Computed values

Sn3ZrSSe7 (space group Cm) by r2SCAN+SOC => theoretical minimum direct band gap 0.679 eV
MnFe3Ni12 (space group P4/mmm), -0.5% uniaxial strain along [110] by MEAM (force field) => strain energy 0.213 meV atom⁻¹, uniaxial stress (+ tensile, − compressive) -1.224 GPa
MgGa2S4 (space group R3m) by HSE06 hybrid DFT => theoretical VBM–CBM gap 1.7 eV
B1 barium sulphide by DFT (PBEsol) => Poisson's ratio from the Hill-averaged bulk and shear moduli 0.260, polycrystalline longitudinal elastic wave velocity vl 4.309 km s⁻¹, S-wave velocity of the polycrystalline material 2.454 km s⁻¹, Debye temperature from elastic constants 255.7 K
Zr4Se3S (space group C2) by DFT (PBEsol) => theoretical VBM–CBM gap 0.0 eV
GaAl2Bi3 (space group P3m1) by r2SCAN meta-GGA => ΔEf 0.0 eV atom⁻¹
MnCoGe (space group P63/mmc), -1.5% axial strain in the [11-20] direction by HISS => mean density of states in a window of roughly ±0.2 eV centred on EF 0.208 states/eV per atom, near-EF spin polarization -4.39 %, highest spin moment of any atom 3.884 μB [experiment: MnCoGe (hexagonal Ni2In-type, P63/mmc): ordered moment = 2.4 μB (for Mn, NMR)]
nitrogen (space group Immm) by r2SCAN+D3(BJ) => electron effective mass m* 1.92 mₑ